Computed values

Within GGA-PBEsol, Cs$_2$GaH$_4$F [P4/mmm, no. 123] (cell parameters taken from Cs$_2$AlH$_4$F) is found to have an onset of strong absorption (10 per μm) of 3.559 eV, a reflectance at 589 nm of 10.78 %, a refractive index at 589 nm of 1.977, an extinction coefficient at 589 nm of 0.013, a refractive index at 193 nm of 1.900 and an extinction coefficient at 193 nm of 0.735.
CsVBr$_6$ (cesium vanadium bromide) [F$\bar{4}$3m, no. 216] was studied in GGA-PBEsol, where its onset of strong absorption (10 per μm) equals 0.785 eV, its refractive index at 193 nm equals 1.914 and its extinction coefficient at 193 nm equals 0.197.
Within evGW@r²SCAN, SiC$_2$N$_4$ [Pn$\bar{3}$m, no. 224] (ε$_{biax}$ = +2.4% in the (111) plane) is found to have an onset of strong absorption (10 per μm) of 8.410 eV, a reflectance at 589 nm of 4.061 %, a refractive index at 589 nm of 1.505, an extinction coefficient at 589 nm of 0.000, a refractive index at 193 nm of 1.692 and an extinction coefficient at 193 nm of 0.000.
Within LDA, CsAlSe$_2$ (cesium aluminum selenide) [Immm, no. 71] (under 8 GPa) is found to have an onset of strong absorption (10 per μm) of 3.316 eV, a reflectance at 589 nm of 22.14 %, a refractive index at 589 nm of 2.778, an extinction coefficient at 589 nm of 0.000, a refractive index at 193 nm of 2.443 and an extinction coefficient at 193 nm of 2.266.
Within GW (G0W0@r²SCAN), Li$_8$WSe$_3$O$_{16}$ [P2, no. 3] is found to have an onset of strong absorption (10 per μm) of 5.852 eV, a reflectance at 589 nm of 8.398 %, a refractive index at 589 nm of 1.816, an extinction coefficient at 589 nm of 0.000, a refractive index at 193 nm of 2.226 and an extinction coefficient at 193 nm of 0.397.
Within HSE, ZnAl2O4 spinel [Fd-3m] is found to have an onset of strong absorption (10 per μm) of 6.292 eV, a reflectance at 589 nm of 7.686 %, a refractive index at 589 nm of 1.767, an extinction coefficient at 589 nm of 0.000, a refractive index at 193 nm of 2.010 and an extinction coefficient at 193 nm of 0.158. In the lab, it shows a refractive index of 1.805 (spinel, at 589 nm).
NaCdF$_3$ (sodium cadmium fluoride) [Pm$\bar{3}$m, no. 221] was studied in MS-B86bl, where its onset of strong absorption (10 per μm) equals 5.138 eV, its reflectance at 589 nm equals 3.208 %, its refractive index at 589 nm equals 1.436, its extinction coefficient at 589 nm equals 0.000, its refractive index at 193 nm equals 1.498 and its extinction coefficient at 193 nm equals 0.437.
Within DD-RSH-CAM, wolframite-type InTaO$_4$ is found to have an onset of strong absorption (10 per μm) of 6.636 eV, a reflectance at 589 nm of 10.97 %, a refractive index at 589 nm of 1.990, an extinction coefficient at 589 nm of 0.000, a refractive index at 193 nm of 2.641 and an extinction coefficient at 193 nm of 0.021.
Within DSH, YLuH$_2$O$_2$S$_2$ [Pm, no. 6] (ε$_{biax}$ = +1.2% in the (001) plane) is found to have an onset of strong absorption (10 per μm) of 5.406 eV, a reflectance at 589 nm of 12.48 %, a refractive index at 589 nm of 2.092, an extinction coefficient at 589 nm of 0.000, a refractive index at 193 nm of 2.882 and an extinction coefficient at 193 nm of 0.826.
NaLiRaSnSe$_4$ [I$\bar{4}$, no. 82] was studied in r²SCAN, where its onset of strong absorption (10 per μm) equals 2.944 eV, its reflectance at 589 nm equals 19.12 %, its refractive index at 589 nm equals 2.554, its extinction coefficient at 589 nm equals 0.000, its refractive index at 193 nm equals 1.995 and its extinction coefficient at 193 nm equals 1.678.
ordered Mg$_{0.5}$Hg$_{0.25}$Cd$_{0.25}$Te [P3m1, no. 156] was studied in r²SCAN, where its onset of strong absorption (10 per μm) equals 2.538 eV, its reflectance at 589 nm equals 23.75 %, its refractive index at 589 nm equals 2.879, its extinction coefficient at 589 nm equals 0.237, its refractive index at 193 nm equals 1.620 and its extinction coefficient at 193 nm equals 2.192.
perovskite YScO$_3$ (uniaxial strain ∥ [100]: +1.5%) was studied in HSE, where its onset of strong absorption (10 per μm) equals 6.595 eV, its reflectance at 589 nm equals 11.24 %, its refractive index at 589 nm equals 2.009, its extinction coefficient at 589 nm equals 0.000, its refractive index at 193 nm equals 2.723 and its extinction coefficient at 193 nm equals 0.046.
Within HSE, Ta$_2$WO$_8$ (tantalum tungsten oxide) [P1, no. 1] (cell parameters taken from V$_2$WO$_8$) is found to have an onset of strong absorption (10 per μm) of 4.199 eV, a reflectance at 589 nm of 16.19 %, a refractive index at 589 nm of 2.346, an extinction coefficient at 589 nm of 0.000, a refractive index at 193 nm of 2.641 and an extinction coefficient at 193 nm of 1.479.
Within evGW@r²SCAN, ordered Al$_2$Si$_{1.5}$Ge$_{0.5}$O$_7$ [R$\bar{3}$m, no. 166] is found to have an onset of strong absorption (10 per μm) of 7.405 eV, a reflectance at 589 nm of 7.048 %, a refractive index at 589 nm of 1.723, an extinction coefficient at 589 nm of 0.000, a refractive index at 193 nm of 1.924 and an extinction coefficient at 193 nm of 0.007.
Within HSE, In5Sb3S3 [Pmm2] is found to have an onset of strong absorption (10 per μm) of 2.034 eV, a reflectance at 589 nm of 30.88 %, a refractive index at 589 nm of 3.412, an extinction coefficient at 589 nm of 0.529, a refractive index at 193 nm of 1.224 and an extinction coefficient at 193 nm of 2.042.
ZnGa$_2$S$_2$TeSe [P1, no. 1] was studied in DD-RSH-CAM, where its onset of strong absorption (10 per μm) equals 3.428 eV, its reflectance at 589 nm equals 21.04 %, its refractive index at 589 nm equals 2.695, its extinction coefficient at 589 nm equals 0.000, its refractive index at 193 nm equals 2.686 and its extinction coefficient at 193 nm equals 1.999.
SiSe$_2$ [Ibam, no. 72] was studied in r²SCAN+D3(BJ) (remark: doubtful: it relaxed to a cell whose proportions differ from the given one's by over 8%), where its onset of strong absorption (10 per μm) equals 3.464 eV, its reflectance at 589 nm equals 18.25 %, its refractive index at 589 nm equals 2.491, its extinction coefficient at 589 nm equals 0.000, its refractive index at 193 nm equals 2.814 and its extinction coefficient at 193 nm equals 1.720.
CoTiCl6 [R-3] was studied in PBE0, where its onset of strong absorption (10 per μm) equals 3.958 eV, its reflectance at 589 nm equals 13.96 %, its refractive index at 589 nm equals 2.193, its extinction coefficient at 589 nm equals 0.000, its refractive index at 193 nm equals 1.584 and its extinction coefficient at 193 nm equals 1.166.
Within HSE, SiO$_2$ [P6$_3$22, no. 182] is found to have an onset of strong absorption (10 per μm) of 9.686 eV, a reflectance at 589 nm of 2.799 %, a refractive index at 589 nm of 1.402, an extinction coefficient at 589 nm of 0.000, a refractive index at 193 nm of 1.475 and an extinction coefficient at 193 nm of 0.000. Experimentally, SiO2 (quartz, P3121) has a refractive index of 1.553 (at 589.3 nm, 293 K).
PdTeO3 [P21/m] (+1% biaxial strain in the (001) plane) was studied in N12, where its onset of strong absorption (10 per μm) equals 1.756 eV, its reflectance at 589 nm equals 25.87 %, its refractive index at 589 nm equals 2.828, its extinction coefficient at 589 nm equals 0.779, its refractive index at 193 nm equals 1.824 and its extinction coefficient at 193 nm equals 1.491.
Within MS2, MgC$_2$ (magnesium carbide) [P4$_2$/mnm, no. 136] is found to have an onset of strong absorption (10 per μm) of 4.802 eV, a reflectance at 589 nm of 13.96 %, a refractive index at 589 nm of 2.193, an extinction coefficient at 589 nm of 0.000, a refractive index at 193 nm of 2.436 and an extinction coefficient at 193 nm of 2.016.
Within DD-r²SCANH, ordered PbZr$_{0.5}$Ti$_{0.5}$O$_3$ [P4/mmm, no. 123] is found to have an onset of strong absorption (10 per μm) of 4.249 eV, a reflectance at 589 nm of 18.89 %, a refractive index at 589 nm of 2.538, an extinction coefficient at 589 nm of 0.000, a refractive index at 193 nm of 2.464 and an extinction coefficient at 193 nm of 1.872. In the lab, PbZr0.5Ti0.5O3 (alloy, P4mm) shows a refractive index of 2.54 (film, ellipsometry at 633 nm).
Within HSE, Cd5Hg3S8 [P3m1] (P3m1 order with 12% unlike pairs) is found to have an onset of strong absorption (10 per μm) of 2.712 eV, a reflectance at 589 nm of 20.02 %, a refractive index at 589 nm of 2.587, an extinction coefficient at 589 nm of 0.267, a refractive index at 193 nm of 2.274 and an extinction coefficient at 193 nm of 1.123.
Within HSE, LiNbO3-type ZnGeO$_3$ [R3c, no. 161] (ε$_{biax}$ = -2.4% in the (11$\bar{2}$0) plane) is found to have an onset of strong absorption (10 per μm) of 5.437 eV, a reflectance at 589 nm of 10.24 %, a refractive index at 589 nm of 1.942, an extinction coefficient at 589 nm of 0.000, a refractive index at 193 nm of 2.187 and an extinction coefficient at 193 nm of 0.261.
Within B3PW91, BeHg$_3$SeTe$_3$ [Amm2, no. 38] is found to have an onset of strong absorption (10 per μm) of 2.279 eV, a reflectance at 589 nm of 29.01 %, a refractive index at 589 nm of 3.280, an extinction coefficient at 589 nm of 0.404, a refractive index at 193 nm of 1.977 and an extinction coefficient at 193 nm of 1.820.
Within LDA, LiCu$_3$ZrTe$_4$ (lithium copper zirconium telluride) [P$\bar{4}$3m, no. 215] is found to have an onset of strong absorption (10 per μm) of 2.000 eV, a reflectance at 589 nm of 40.49 %, a refractive index at 589 nm of 4.344, an extinction coefficient at 589 nm of 0.801, a refractive index at 193 nm of 1.857 and an extinction coefficient at 193 nm of 2.058.
ordered KLi$_2$Sb$_{0.5}$As$_{0.5}$ [Pmm2, no. 25] was studied in HSE, where its onset of strong absorption (10 per μm) equals 2.716 eV, its reflectance at 589 nm equals 22.51 %, its refractive index at 589 nm equals 2.802, its extinction coefficient at 589 nm equals 0.093, its refractive index at 193 nm equals 1.001 and its extinction coefficient at 193 nm equals 1.625.
BaGa$_4$O$_7$ (barium gallium oxide) [Pmn2$_1$, no. 31] was studied in SG4, where its onset of strong absorption (10 per μm) equals 3.980 eV, its reflectance at 589 nm equals 10.80 %, its refractive index at 589 nm equals 1.979, its extinction coefficient at 589 nm equals 0.000, its refractive index at 193 nm equals 2.096 and its extinction coefficient at 193 nm equals 0.606.
Within HSE, PbTe (lead telluride) [P6$_3$/mmc, no. 194] (uniaxial strain ∥ [0001]: -2%) is found to have an onset of strong absorption (10 per μm) of 1.895 eV, a reflectance at 589 nm of 51.40 %, a refractive index at 589 nm of 5.845, an extinction coefficient at 589 nm of 1.122, a refractive index at 193 nm of 0.844 and an extinction coefficient at 193 nm of 2.239. In the lab, unstrained PbTe (Fm-3m) shows a refractive index of 5.5 (infrared, over 3.5-40 um).
Within r²SCAN, Ga2Al4P5As [P3m1] (-3% biaxial strain in the (0001) plane) is found to have an onset of strong absorption (10 per μm) of 3.431 eV, a reflectance at 589 nm of 26.89 %, a refractive index at 589 nm of 3.154, an extinction coefficient at 589 nm of 0.000, a refractive index at 193 nm of 1.788 and an extinction coefficient at 193 nm of 3.036.
Within HSE, LaTaN$_2$O [Fmmm, no. 69] (input structure in space group C2/m) is found to have an onset of strong absorption (10 per μm) of 2.446 eV, a reflectance at 589 nm of 25.88 %, a refractive index at 589 nm of 3.003, an extinction coefficient at 589 nm of 0.427, a refractive index at 193 nm of 2.228 and an extinction coefficient at 193 nm of 1.305.
4H-ZnS [P6$_3$mc, no. 186] was studied in evGW@r²SCAN, where its onset of strong absorption (10 per μm) equals 5.221 eV, its reflectance at 589 nm equals 15.04 %, its refractive index at 589 nm equals 2.267, its extinction coefficient at 589 nm equals 0.000, its refractive index at 193 nm equals 3.135 and its extinction coefficient at 193 nm equals 0.878. When ZnS (zincblende, F-43m) is measured, the refractive index is 2.4 (300 K).